r2SCAN+rVV10 run on orthorhombic Ti3SeS5 (space group Pmn21) finished: volume = 19.7 Å³ per atom
r2SCAN run on orthorhombic SrTaNbO4 (space group Pmc21) finished: volume = 13.4 Å³ per atom
HSE06 run on Ga2SbP (space group I-42d) finished: volume = 24.2 Å³ per atom
r2SCAN run on CaY4ReIr2AlH24 (space group R3m) finished: volume = 10.1 Å³ per atom
r2SCAN+rVV10 run on monoclinic ordered Ba0.5Sr0.5MgZnP2 (space group P21/m) finished: volume = 22.5 Å³ per atom
r2SCAN+U run on orthorhombic V2Mo3O14 (space group Pna21) finished: volume = 14.2 Å³ per atom
rev-vdW-DF2 run on trigonal ordered GeSiI0.5Br0.5 (space group P3m1) finished: volume = 27.2 Å³ per atom
r2SCANh run on monoclinic AlBO3 (space group P21/c) finished: volume = 7.7 Å³ per atom [measured: AlBO3 (R-3c): volume = 7.91 Å³/atom (diffraction)]
r2SCAN+rVV10 run on La3RuN5 (space group I4/mcm) finished: volume = 15.2 Å³ per atom
PBEsol run on tetragonal LiTi4N4 (space group I4/m) finished: volume = 10.3 Å³ per atom
r2SCAN+rVV10 run on Pb4AsSe3 (space group Pm-3m) finished: volume = 28.2 Å³ per atom
r2SCAN run on tetragonal BaSrScTaO6 (space group I-4) finished: volume = 13.6 Å³ per atom